PBEsol gives MgGeN2 [P3m1] (at 2 GPa) (remark: doubtful) a shortest N–neighbor distance in the first coordination shell of 1.754 Å.
PBE+D3(BJ) gives MoReS₃Se [P3m1] (under biaxial strain of -1.5% in the (0001) plane) a density of states N(E) averaged over approximately E_F ± 0.2 eV of 0.334 states/eV per atom, a strain energy of 4.706 meV per atom and a half-trace of the in-plane stress tensor (compression negative) of -3.049 GPa.
vdW-DF2 predicts that ZrSeS [P3m1] has a calculated min. direct gap of 1.217 eV.
PET-MAD-S 1.6 (machine-learned potential) predicts that Na3Cl2I [P-3m1] (+0.8% biaxial strain in the (0001) plane) has a strain energy of 0.401 meV per atom and a half-trace of the in-plane stress tensor (compression negative) of 0.314 GPa.
HSE06@PBE predicts that In₂GaAlS₅O [Cm] (ε_[010] = -2.4%, uniaxial) has a calculated VBM–CBM gap of 1.3 eV.
Experiment gives AuAgCd2 (Fm-3m) a volume of 18.35 Å³/atom (diffraction). MACE-MPA-0 (machine-learned potential) predicts that AuAgCd₂ [Fm3̄m] has a volume per atom of 19 Å³/atom.
PBEsol gives ordered BaS₀.₅Te₀.₅ [R3̄m] (under biaxial strain of +1.5% in the (0001) plane) a volume per atom of 37 Å³/atom.
PET-MAD-S 1.6 (machine-learned potential) gives PbMgS2 [R-3m] a bulk modulus K of 64 GPa.
WC predicts that YScO₃ [R3c] (remark: doubtful: it includes the strain energy of another functional's geometry) has an E_form of -3.6 eV per atom.
PET-OMat-S (machine-learned potential) predicts that SrCo2 [Fd-3m] has a Voigt–Reuss–Hill shear modulus of 16.31 GPa, a Young's modulus E in the Hill approximation of 45.29 GPa, a second-order elastic constant C11 of 86.89 GPa, a second-order elastic constant C12 of 58.26 GPa, a second-order elastic constant C44 of 17.79 GPa and a ν_H of 0.389.
PET-MAD-S 1.6 (machine-learned potential) gives SnPb₃Si [R3m] a wavenumber of the lowest-lying optical phonon at the Brillouin zone centre (negative if imaginary) of 17.49 cm-1.
As measured, GaAs (F-43m) has a = 5.63 Å (zinc blende) and a density of 5.32 g/cm³ (semi-insulating). PBE gives zinc-blende GaAs [F4̄3m] a cell parameter a of 5.768 Å, a volumetric mass density of 5.007 g/cm³, a nearest-neighbor distance averaged over all atoms of 2.498 Å, a shortest As–neighbor distance in the first coordination shell of 2.498 Å and a maximum distance from As to its first-shell neighbors of 2.498 Å.